At the PBEsol level, RuCo₃GeSi₃ (space group R3) (-1.5% (0001) biaxial strain) shows a volume per atom of 11.4 Å³ per atom.

At the LDA level, rutile germanium dioxide (space group P4₂/mnm) (uniaxial [100] strain of +2%, laterally clamped) shows a calculated minimum direct band gap of 1.784 eV. Experimentally, unstrained GeO2 (rutile, P42/mnm) has a band gap of 4.68 eV (10 K, optical absorption).

According to PET-MAD-S 1.6 (machine-learned potential), In₂AsSb (space group P4̄m2) has an enthalpy of formation of -0.29 eV atom⁻¹.

According to PET-MAD-S 1.6+D3(BJ) (machine-learned potential), Be₂LuN₂Cl (space group P6̄m2) has an enthalpy of formation of -1.29 eV atom⁻¹.

According to PBE+U, GdNiAg₁₂ (space group Fm3̄c) has a volume per atom of 19.3 Å³ per atom.

At the LDA level, Pt₃Ge₃BC (space group Amm2) (remark: doubtful: it includes the strain energy of another functional's geometry) shows an enthalpy of formation of 0.47 eV atom⁻¹.

At the LDA level, MgGe₂SiO₅ (space group P3m1) (remark: doubtful: it includes the strain energy of another functional's geometry) shows an enthalpy of formation of -1.79 eV atom⁻¹.

At the HSE06@PBE level, InGaAlSb3 (space group Imm2) shows a calculated minimum direct band gap of 0.835 eV.

According to HSE03, Ag₃CuI₄ (space group P4̄3m) (+0.8% (110) biaxial strain) has a calculated VBM–CBM gap of 2.20 eV.

At the PBEsol level, Fe2Co (space group Fmmm) (+1.5% biaxial strain in the (010) plane) shows a lattice parameter a of 2.831 Å, a b of 3.923 Å, a c-axis lattice parameter of 12.05 Å, a volumetric mass density of 8.468 g/cm³, an average nearest-neighbor distance ⟨d_NN⟩ of 2.419 Å and a shortest center-to-vertex distance in the Co coordination polyhedron of 2.419 Å.

According to PBEsol, τ-manganese aluminum (space group P4/mmm) (same cell size and shape as MnGa) has a density of states within about 0.2 eV of the Fermi energy of 0.580 states/eV per atom, a mean magnitude of the group velocity on the Fermi surface of 4.740 10⁵ m/s, a spin polarization near the Fermi level of -36.28 % and a highest spin magnetic moment among all atomic sites of 2.356 Bohr magnetons. In experiments on unstrained MnAl (τ, P4/mmm), the ordered moment is 1.94 μB (for Mn).

According to LDA, zirconium titanate (ZrTiO₄) (space group Pnc2) (remark: doubtful: it includes the strain energy of another functional's geometry) has an enthalpy of formation of -3.63 eV atom⁻¹. Measurements on ZrTiO4 (Pbcn) find a formation enthalpy of -2024.1 kJ/mol (298 K).

At the PBE+D3(BJ) level, YMoSe₃ (space group P3m1) (+3.6% (0001) biaxial strain) shows a calculated VBM–CBM gap of 0.00 eV.

According to PBEsol, Mn₂SSe (space group C2/m) (uniaxially strained by -0.8% along [001]) has a volume per atom of 17.1 Å³ per atom.

At the SevenNet-0 (machine-learned potential) level, Ta₂GaAl (space group Pmmm) (-2.25% (001) biaxial strain) (remark: doubtful: it relaxed to a cell whose proportions differ from the given one's by over 8%) shows a total energy per atom referenced to zero strain of 4.100 meV/atom and an average in-plane stress (σ_xx + σ_yy)/2 (tensile > 0) of -1.347 GPa.

According to PET-MAD-S 1.6 (machine-learned potential), K₂Cd₃Ga₃ (space group R3m) has a volume per atom of 24.8 Å³ per atom.

According to PBE+U, Ni9Cd3O16 (space group C2) has a volume per atom of 11.2 Å³ per atom.

At the r2SCAN level, BaSnHf₂O₆ (space group P4/mmm) (at a pressure of 10 GPa) shows a conduction-band effective mass of 0.80 m_0.

According to SevenNet-l3i5+D3(BJ) (machine-learned potential), CuNbO3 (space group R-3c) (+2% biaxial strain in the (0001) plane, other dimensions held) has a total energy per atom referenced to zero strain of 13.55 meV/atom and an average in-plane stress (σ_xx + σ_yy)/2 (tensile > 0) of 9.131 GPa.

According to PW91, CsCl-type YRh (remark: doubtful) has a density of states within about 0.2 eV of the Fermi energy of 0.549 states/eV per atom and a mean magnitude of the group velocity on the Fermi surface of 4.793 10⁵ m/s.

According to r2SCAN, Ca₃BN₂Br₃ (space group R32) (+3% (0001) biaxial strain) has a total energy per atom referenced to zero strain of 6.457 meV/atom and an average in-plane stress (σ_xx + σ_yy)/2 (tensile > 0) of 1.414 GPa.

According to r2SCAN, MoRu (space group P-6m2) has a volume per atom of 14.5 Å³ per atom.

According to r2SCAN, wurtzite CdSe (space group P63mc) has a compression modulus of 52 GPa. In experiments on it, the bulk modulus is 53.4 GPa.

According to MACE-MPA-0 (machine-learned potential), PbCaO₂ (space group Pmma) has a volume per atom of 17.1 Å³ per atom.

According to rev-vdW-DF2, MgSnS2 (space group P-6m2) has a volumetric mass density of 2.919 g/cm³, an average nearest-neighbor distance ⟨d_NN⟩ of 2.508 Å, a lattice parameter a of 4.029 Å, a c-axis lattice parameter of 16.77 Å and a mean Mg-site bond distance (CN = 3) of 2.339 Å.

At the PET-OMat-S (machine-learned potential) level, hcp technetium (space group P6₃/mmc) shows a volume per atom of 14.4 Å³ per atom. When it is measured, the volume is 14.30 Å³/atom (diffraction).

According to PBEsol, a sheet of Ga2SeS has a lowest optical phonon frequency at Γ (imaginary shown as negative) of 60.77 cm-1.

At the PET-OMat-S (machine-learned potential) level, InBGaAl₂As₅ (space group R3m) shows an enthalpy of formation of -0.14 eV atom⁻¹.

At the PBEsol level, RhAl₃ (space group P4/mmm) shows a lowest optical phonon frequency at Γ (imaginary shown as negative) of 102.7 cm-1.

At the PBEsol level, Al₂PSb (space group P4̄m2) (same cell size and shape as Al₂AsSb) shows a lowest optical phonon frequency at Γ (imaginary shown as negative) of 101.4 cm-1.

According to rigid-ion Morse (force field), SrO (space group P63/mmc) (started as P63/mmc) has a volume per atom of 17.2 Å³ per atom. As measured, SrO (Fm-3m) has a volume of 17.01 Å³/atom (diffraction).

At the PBEsol level, In2TeS (space group R-3m) shows a lattice parameter a of 4.168 Å, a c-axis lattice parameter of 20.05 Å, a volumetric mass density of 6.430 g/cm³, an average nearest-neighbor distance ⟨d_NN⟩ of 2.882 Å, a shortest center-to-vertex distance in the Te coordination polyhedron of 3.036 Å and a longest Te–neighbour distance in the first coordination sphere of 3.036 Å.